DFT results

vacancy-ordered double perovskite Cs₂TeCl₆, K-for-Cs substitution (K_Cs), 1 in 8 by hybrid DFT (HSE06) → calculated width of the largest electronic gap close to EF 3.633 eV, calculated energy of the lowest unoccupied state relative to the highest occupied state 3.633 eV [measured: undoped Cs2TeCl6 (Fm-3m): optical gap 3.15 eV (powder, 300 K, UV-vis absorption)]
NiSi, (001)-cut slab, about 11 Å thick by DFT (PBE) → average DOS within approximately ±0.2 eV of the Fermi level 0.371 states/eV per atom
AlCl₃ (C2/m, no. 12), 2D sheet, 3 layers by PBE+D4 → ionization energy 7.88 eV
HgTe (F4̄3m, no. 216), Bi-for-Te substitution (Bi_Te), 12.5% Bi by DFT (PBE) (remark: doubtful) → total spin magnetic moment of the cell 0.328 Bohr magnetons, highest spin magnetic moment among all atomic sites 0.060 Bohr magnetons
4H-CdI₂ (P6₃mc, no. 186), 2D sheet, 2 layers by HSE06@PBE → E_vac − E_CBM 3.67 eV
CoNi3Si4 (P21/m) by DFT (PBE) → average DOS within approximately ±0.4 eV of the Fermi level 0.295 states/eV per atom
rock-salt LiCl (Fm-3m), (110) surface, 12.6 Å film by rSCAN (remark: doubtful: it includes the strain energy of another functional's geometry) → surface energy γ 0.39 J/m2
AuAlTe₂ (P3m1, no. 156) by PET-OMat-S (machine-learned potential) → C44 10.48 GPa, VRH Poisson's ratio 0.395, polycrystalline longitudinal sound velocity 2.956 km/s, transverse wave speed cT in a polycrystalline solid 1.232 km/s, θD from elastic constants 131.2 K
Cs₂MnTe₂ (C2/c, no. 15), Rb-for-Cs substitution (Rb_Cs), 1 in 12 by HSEsol → calculated width of the largest electronic gap close to EF 2.917 eV, calculated energy of the lowest unoccupied state relative to the highest occupied state 2.917 eV, total spin magnetic moment of the cell 0.000 Bohr magnetons, highest spin magnetic moment among all atomic sites 4.419 Bohr magnetons
SnGeSi₁₀ (Cm, no. 8) by DFT-LDA → hole effective mass mh* harmonically averaged over directions 0.192 m0, ΔH_mix relative to GeSi₅ (Imm2) and SnSi₅ (Imm2) 4.641 meV atom⁻¹
Ba2YNbO6, (110) film, about 9 Å thick by DFT (r2SCAN) → E_vac − E_CBM 2.74 eV
rock-salt BaSe(001) surface, 6.7 Å film by r²SCAN+D3(BJ) → ionization energy 4.35 eV [measured: BaSe (cubic, Fm-3m): ionisation energy 4.7 eV (298 K, photoelectric threshold)]
LiAg₂(001) surface (P2/m, no. 10), 6.9 Å film by MACE-MPA-0 (machine-learned potential) → surface energy γ 0.71 J/m2
PtPd(110) surface (I4₁/amd, no. 141), 5.6 Å film by DFT (PBE) → E_vac − EF 5.22 eV
ordered W₀.₅Mo₀.₅S₂, 2D sheet by hybrid DFT (HSE06) → calculated width of the largest electronic gap close to EF 2.417 eV, calculated energy of the lowest unoccupied state relative to the highest occupied state 2.417 eV
ordered Ga₀.₈Al₀.₂P(100) surface (Imm2, no. 44), 5.8 Å film by DFT (r2SCAN) → ionization energy 5.72 eV
Heusler MnNi₂Al(110) surface, 8.1 Å film by DFT (PBEsol) → E_vac − EF 4.77 eV
WIrO4 (Cmmm), (100) surface, 13.2 Å film by BLYP → E_vac − EF 5.38 eV
WS₂ (P6₃/mmc, no. 194), 2D sheet, 1 layer by optB88-vdW → cleaving energy 0.43 J/m2
GeBi₂Te₄, neutral Te vacancy defect (Vac_Te) (next to 3 Bi and 3 Ge) in a sheet, under +3% of biaxial strain in its plane, 28-atom cell by HSE06@PBE (remark: doubtful: the step to a band edge, which was taken from another method's bands, may not hold here) → ionization energy 4.81 eV
B1 RbCl(001) surface, 19.6 Å film by DFT-LDA (remark: doubtful: it includes the strain energy of another functional's geometry) → surface energy γ 0.18 J/m2
InGaAl₂O₆ (R3, no. 146), neutral In vacancy defect (Vac_In), 40-atom cell by DFT-LDA → total spin magnetic moment of the cell 3 Bohr magnetons, highest spin magnetic moment among all atomic sites 0.420 Bohr magnetons
PdPtTe₂ (R3m, no. 160) by PET-MAD-S 1.6 (machine-learned potential) → lowest zone-centre optic mode frequency (negative when imaginary) 79.09 cm^-1
Cd₈SeSTe₆ (Cm, no. 8) by DFT (PBEsol) → electron effective mass m* 0.06 m0